First-principles data

InGaN2 (Cm) was studied in DFT-PBEsol, where its volume equals 13.3 Å^3/atom. Within BLYP, Al2MgCGe (P3m1, No. 156) (at 6 GPa) is found to have a volume of 15.4 Å^3/atom. YSc4N5 (R-3m, No. 166) was studied in DFT-PBEsol, where its volume equals 11.8 Å^3/atom. Sc2YLaO6 (Cm, No. 8) (ε_[100] = +1.5%, uniaxial) was studied in DFT (LDA), where its volume equals 12.8 Å^3/atom. PbZn4Se5 (I4/mmm) (at 3 GPa) was studied in MACE-MPA-0 (machine-learned potential), where its volume equals 20.8 Å^3/atom. Within DFT-PBEsol, sulvanite-type Cu3TaSe4 (P-43m) (+2.4% uniaxial strain along [111]) is found to have a volume of 22.1 Å^3/atom. When unstrained TaAl3 (I4/mmm) is measured, the volume is 15.75 Å³/atom (293 K, diffraction). D022 TaAl3 (I4/mmm) (+2% uniaxial strain along [110]) was studied in EAM (force field), where its volume equals 16.9 Å^3/atom. Within PET-OMat-S (machine-learned potential), Sn2AuPt (P-3m1, No. 164) is found to have a volume of 22.2 Å^3/atom.